We ran PBEsol on AlRhF$_6$ (R$\bar{3}$) (+3% uniaxial strain along [1-100], other dimensions held) and found that its computed minimum direct energy gap is 1.681 eV.
When In$_2$Al$_3$As$_5$ (R3m) is calculated with r2SCAN, the effective mass of electrons is 0.09 m₀.
When K$_2$AuBr$_2$Cl$_2$ (Cmmm) is calculated with r2SCAN, the density of electronic states g(E) within roughly 0.2 eV on either side of the Fermi level is 0.464 states/eV per atom.
When CdCN2 (R-3m) (-1% biaxial strain in the (0001) plane) is calculated with rev-vdW-DF2, the mean atomic volume is 13.3 A^3/atom. In the lab, unstrained CdCN2 (R-3m) shows a volume of 13.10 Å³/atom (diffraction).
We ran r2SCAN+rVV10 on SnPtSe$_4$ (Imma) and found that its computed band gap is 0.44 eV.
We ran PBEsol on Pb$_2$SeS (C2/m) and found that its lowest zone-center optical phonon frequency (negative if imaginary) is 39.94 cm^-1.
We ran HSE06 on La3O4I (P4/mmm) and found that its computed band gap is 4.04 eV.
We ran r2SCAN+D3(BJ) on Y$_2$H$_2$SeS$_3$ (Pm) (+1.5% uniaxial strain along [010], other dimensions held) and found that its total energy per atom referenced to zero strain is 1.209 meV/atom and its longitudinal stress in uniaxial tension (+) or compression (−) is 1.181 GPa.
We ran r2SCAN+rVV10 on Mn2CoIn (F-43m) (-0.5% biaxial strain in the (111) plane) (remark: not the ground state) and found that its total magnetic moment per atom is 2.05 μB per atom. Measurements on unstrained Mn2CoIn (F-43m) find a saturation moment per atom of 0.475 μB (polycrystal, 5 K, SQUID).
When Hf$_4$AgCu (P4/mmm) is calculated with vdW-DF-cx, the density of electronic states g(E) within roughly 0.4 eV on either side of the Fermi level is 0.575 states/eV per atom.
When Hf$_4$PtPd (P4/mmm) is calculated with PBEsol, the density of electronic states g(E) within roughly 0.2 eV on either side of the Fermi level is 0.532 states/eV per atom, the arithmetic mean of the Voigt and Reuss shear moduli is 64.09 GPa, the E$_{VRH}$ is 169.0 GPa, the elastic stiffness c11 is 247.0 GPa, the elastic stiffness c12 is 111.6 GPa and the elastic stiffness c13 is 129.8 GPa.
When MnGa4 (Im-3m) (+1% biaxial strain in the (001) plane) is calculated with HISS, the mean atomic volume is 18.5 A^3/atom.
When MoCuAl (Imma) is calculated with EAM (force field) (remark: without LO-TO splitting), the highest phonon wavenumber at q = 0 (without LO–TO splitting) is 444 cm^-1.
We ran rSCAN on Ti$_4$Mo$_4$C$_3$N (I4mm) and found that its density of electronic states g(E) within roughly 0.4 eV on either side of the Fermi level is 0.347 states/eV per atom.
When MgAl$_2$F$_8$ (C2/m) is calculated with vdW-DF2, the mean atomic volume is 14.8 A^3/atom.
We ran vdW-DF-cx on L12 AlPt$_3$ and found that its lowest zone-center optical phonon frequency (negative if imaginary) is 101.8 cm^-1.